A 2D sheet of GeBi2S2Te2 (+0.8% uniaxial strain in its plane, at right angles to a shortest lattice vector) was studied in DFT (r2SCAN) (remark: doubtful), where its electron affinity equals 4.77 eV.

Pb3VO5 [I4/mcm] was studied in SevenNet-l3i5 (machine-learned potential) (remark: doubtful: it relaxed to a cell whose proportions differ from the given one's by over 8%), where its volume equals 16.0 Å³/atom.

Within DFT-PBEsol, orthorhombic SnSi2Ge3 [Imm2, no. 44] (-2% uniaxial strain along [010]) is found to have a volume of 23.2 Å³/atom.

monoclinic TiPtS4 [P2/m, no. 10] was studied in rev-vdW-DF2, where its volume equals 18.9 Å³/atom.

Within DFT (LDA), trigonal SrAs2O6 [P-31m, no. 162] (at 8 GPa) is found to have a lowest optical phonon at the zone centre (negative if imaginary) of 157.1 cm⁻¹.

Within SCAN, cubic spinel cadmium dichromium tetraoxide (spins alternating (001) planes) is found to have a largest spin moment on one atom of 2.814 μB.

Within DFT (LDA), rhombohedral ScYO3 [R3c, no. 161] (remark: doubtful) is found to have a hole mass (harmonic mean over directions) of 1.695 m_e.

trigonal ordered Cs0.5Rb0.5Cl [P-3m1, no. 164] (+3% biaxial strain in the (0001) plane) was studied in MACE-MPA-0 (machine-learned potential), where its volume equals 41.9 Å³/atom.

orthorhombic RbCeOSe [Pmm2, no. 25] (+1.2% biaxial strain in the (001) plane) was studied in SevenNet-l3i5 (machine-learned potential), where its volume equals 33.7 Å³/atom.

CrMnB8 [C2/m] (+1.5% biaxial strain in the (001) plane) was studied in DFT-PBEsol, where its density of states within about 0.2 eV of the Fermi level equals 0.181 states/eV per atom, its spin polarisation near the Fermi level equals 30.19 %, its largest spin moment on one atom equals 0.566 μB, its energy relative to the unstrained cell equals 5.661 meV/atom and its mean in-plane stress, positive in tension equals 8.645 GPa.

Within AM05, WN [P63/mmc] (remark: doubtful: it includes the strain energy of another functional's geometry) is found to have a formation energy of -0.49 eV/atom. Experimentally, WN (phase not stated) has a formation enthalpy of -24 kJ/mol.

Within MACE-MPA-0 (machine-learned potential), rhombohedral K4ZnAsP [R3m, no. 160] (+3% uniaxial strain along [11-20]) is found to have an energy relative to the unstrained cell of 2.250 meV/atom and a uniaxial stress, positive in tension of 0.657 GPa.

Within DFT (r2SCAN), tetragonal YNbO4 (yttrium orthoniobate) [P-4m2, no. 115] (at 10 GPa) (remark: doubtful) is found to have an electron effective mass of 0.67 m_e.

Within r²SCAN+D3(BJ), W3MoS6Te2 [Pm] (+1.5% biaxial strain in the (001) plane, other dimensions held) is found to have a hole mass (harmonic mean over directions) of 0.791 m_e, an energy relative to the unstrained cell of 6.608 meV/atom and a mean in-plane stress, positive in tension of 3.559 GPa.

trigonal Cd3Be3S5Se [P3m1, no. 156] (+2% uniaxial strain along [0001], other dimensions held) was studied in GLLB-SC, where its hole mass (harmonic mean over directions) equals 0.639 m_e.

MgZn3Te4 [Cm] was studied in SCAN (remark: doubtful: it includes the strain energy of another functional's geometry), where its formation energy equals -0.58 eV/atom.

ScInAl2N4 [P3m1] (-1.5% biaxial strain in the (11-20) plane) was studied in rSCAN, where its hole mass (harmonic mean over directions) equals 0.785 m_e, its energy relative to the unstrained cell equals 5.536 meV/atom and its mean in-plane stress, positive in tension equals -4.501 GPa.

tetragonal CoNiSi4 [P4/mmm, no. 123] (at 6 GPa) was studied in DFT (LDA), where its calculated band gap equals 0.00 eV.

Within PET-MAD-S 1.6 (machine-learned potential), cubic NaCsGeCl6 [F-43m, no. 216] is found to have a volume of 30.0 Å³/atom.

rhombohedral HfSiO4 (hafnium(IV) silicate) [R-3m, no. 166] was studied in DFT (r2SCAN), where its formation energy equals -2.70 eV/atom. In the lab, HfSiO4 (I41/amd) shows a formation enthalpy of -2050 kJ/mol (powder, 298 K, drop solution calorimetry).

rhombohedral BiGaSeTe2 [R3m, no. 160] was studied in PBE+D3(BJ), where its formation energy equals -0.24 eV/atom.

MoPt [P-6m2] (-2% biaxial strain in the (0001) plane) was studied in PET-OMat-S (machine-learned potential) (remark: without LO-TO splitting), where its highest zone-center phonon equals 201 cm-1.

Within DFT-PBEsol, trigonal ordered Hg0.5Zn0.5S [P3m1, no. 156] is found to have a lowest optical phonon at the zone centre (negative if imaginary) of 21.11 cm⁻¹.

Within PBE+U, rhombohedral Eu4Fe3C6 [R-3m, no. 166] is found to have a magnetic moment of 1.97 μB/atom.